With DFT (r2SCAN), we obtain for BaRh<sub>5</sub>P<sub>2</sub> (space group Immm) a DOS at the Fermi level of 0.35 per eV per atom.
With DFT (r2SCAN), we obtain for LaRuZn<sub>4</sub> (space group Pmma) a σ<sub>abs</sub>/V for a small spherical nanoparticle in water at λ = 400–700 nm of 18 μm²/μm³ and a σ<sub>abs</sub>/V for a small spherical nanoparticle in water at λ = 700–1350 nm of 5.7 μm²/μm³.
With DFT (r2SCAN), we obtain for Nb<sub>2</sub>Rh<sub>2</sub>InBi (space group I-42d) a zz component of the Nb electric-field-gradient tensor in its principal axis system of -3.53 ×10²¹ V/m², an electric field gradient asymmetry η at the niobium nucleus of 0.92, a size of the Nb NMR quadrupolar coupling C<sub>Q</sub> of 27.4 MHz, a Nb NQR frequency ν<sub>NQR</sub> (highest line) of 4.23 MHz, a zz component of the Rh electric-field-gradient tensor in its principal axis system of -4.63 ×10²¹ V/m² and an electric field gradient asymmetry η at the rhodium nucleus of 0.99.
With DFT (r2SCAN), we obtain for olivine-type Lu<sub>2</sub>ZnS<sub>4</sub> a Bader partial charge averaged over Lu sites of 2.03 e, a Bader partial charge averaged over Zn sites of 0.96 e and a Bader partial charge averaged over S sites of -1.25 e.
Calculations on Ca<sub>4</sub>Bi<sub>2</sub>O (space group P2<sub>1</sub>/m) with r²SCAN+rVV10 yield a C<sub>46</sub> of 3.4 GPa.
With r²SCAN+rVV10, we obtain for AgRuH<sub>2</sub>Cl<sub>8</sub> (space group P-1) a formation energy of -0.67 eV per atom.
With r²SCAN+rVV10, we obtain for stannite Ag<sub>2</sub>CdSnSe<sub>4</sub> a DOS effective mass m<sub>d</sub>* of the conduction band of 0.044 mₑ, a N<sub>c</sub> at 300 K of 2.3e+17 cm⁻³, a gap to the next-higher conduction band of 2.25 eV, a m<sub>h</sub>* of 0.65 mₑ, an effective hole mass for density of states calculations of 1.4 mₑ and an effective density of states in the valence band at 300 K of 4e+19 cm⁻³.
With DFT (r2SCAN), we obtain for La<sub>2</sub>PdCu<sub>3</sub>P<sub>4</sub> (space group P-4m2) a σ<sub>abs</sub>/V for a small spherical nanoparticle in water at λ = 400–700 nm of 13 μm²/μm³ and a σ<sub>abs</sub>/V for a small spherical nanoparticle in water at λ = 700–1350 nm of 6.9 μm²/μm³.
Calculations on CsTlGe<sub>2</sub>F<sub>6</sub> (space group C2/c) with DFT (r2SCAN) yield a zz component of the Cs electric-field-gradient tensor in its principal axis system of -2.85 ×10²¹ V/m², an electric field gradient asymmetry η at the cesium nucleus of 0.58, a size of the Cs NMR quadrupolar coupling C<sub>Q</sub> of 0.236 MHz, a Cs NQR frequency ν<sub>NQR</sub> (highest line) of 0.049 MHz, a zz component of the Tl electric-field-gradient tensor in its principal axis system of 3.60 ×10²¹ V/m² and an electric field gradient asymmetry η at the thallium nucleus of 0.07.
With DFT (r2SCAN), we obtain for IrPt<sub>2</sub>Ge<sub>4</sub> (space group C2/m) a smallest germanium–germanium separation d<sub>min</sub> of 2.50 Å, a distance between the nearest iridium and germanium atoms of 2.50 Å and a distance between the nearest platinum and germanium atoms of 2.50 Å.
With DFT (r2SCAN), we obtain for WPd<sub>6</sub>Zn (space group P4/mmm) a resistivity–mean free path product along the worst axis of 50.2 ×10⁻¹⁶ Ω m².
Measurements on InBO3 (R-3c) find a refractive index of 1.8733 (at 643.8 nm, in the basal plane, minimum-deviation prism) and a refractive index of 1.7717 (at 643.8 nm, along c, minimum-deviation prism). With r²SCAN shifted to the HSE06 gap, we obtain for InBO3 (space group Pnma) an index of refraction along a at a wavelength of 589 nm of 1.77, a refractive index at 589 nm for light polarized along b of 1.82 and a real part of the refractive index for E ∥ c at 589 nm of 1.80.
With hybrid DFT (HSE06), we obtain for TiMnFeAl (space group F-43m) a calculated bandgap of 0.00 eV.
With hybrid DFT (HSE06), we obtain for V<sub>2</sub>O<sub>3</sub>F (space group Cmcm) a magnitude of the largest V magnetic moment within atomic spheres of 1.48 μ_B.
Calculations on Ca<sub>2</sub>IrCu (space group P4/mmm) with DFT (r2SCAN) yield a resistivity–mean free path product along the worst axis of 21.1 ×10⁻¹⁶ Ω m².
Calculations on BaCa<sub>2</sub>(AsO<sub>4</sub>)<sub>2</sub> (space group R-3) with DFT (r2SCAN) yield an atomic volume of 13.5 Å³ per atom.
With r²SCAN+rVV10, we obtain for CsLiSnTe2 (space group C2/m) a formation energy of -0.84 eV per atom.
Calculations on FrTlS (space group Pnma) with r²SCAN+rVV10 yield a splitting of the top two valence bands of 0.00 eV.
With DFT (r2SCAN), we obtain for Sr<sub>2</sub>PdAlO<sub>6</sub> (space group I4/m) a resistivity–mean free path product along the worst axis of 28.4 ×10⁻¹⁶ Ω m² and a spin polarization P of the electric current of -100 %.
With r²SCAN+rVV10, we obtain for Y<sub>4</sub>AsTeSe<sub>2</sub> (space group P2/m) a real part of the relative permittivity at 633 nm of -1.2 and an imaginary part of the relative permittivity at 633 nm of 3.3.
Calculations on Co<sub>4</sub>Al<sub>5</sub>Si (space group C2/m) with DFT (r2SCAN) yield a mean Bader atomic volume of cobalt of 20.6 Å^3, a mean Bader atomic volume of aluminum of 6.7 Å^3 and a mean Bader atomic volume of silicon of 14.0 Å^3.
With DFT (r2SCAN), we obtain for La<sub>2</sub>Pd<sub>4</sub>PtSn<sub>3</sub> (space group P-4m2) an unscreened intraband plasma energy of 4.51 eV, a minimum principal-axis bare plasma energy ħω_p,min of 2.51 eV, a lowest plasmon energy of 11.69 eV, a localised surface plasmon Q factor (−ε<sub>1</sub>/ε<sub>2</sub>) for 633 nm light of 0.24, a solar absorptance of an opaque sample of 40 % and a daylight transmittance of a 10 nm film of 35 %.
Calculations on Sr<sub>3</sub>SeS<sub>2</sub> (space group P-3m1) with r²SCAN+rVV10 yield a Bader partial charge averaged over Sr sites of 1.52 e, a Bader partial charge averaged over Se sites of -1.49 e and a Bader partial charge averaged over S sites of -1.53 e.
With DFT (r2SCAN), we obtain for Pt<sub>2</sub>Cu<sub>2</sub>Au<sub>3</sub> (space group P-1) a mean Bader atomic volume of platinum of 17.1 Å^3, a mean Bader atomic volume of copper of 11.1 Å^3 and a mean Bader atomic volume of gold of 17.0 Å^3.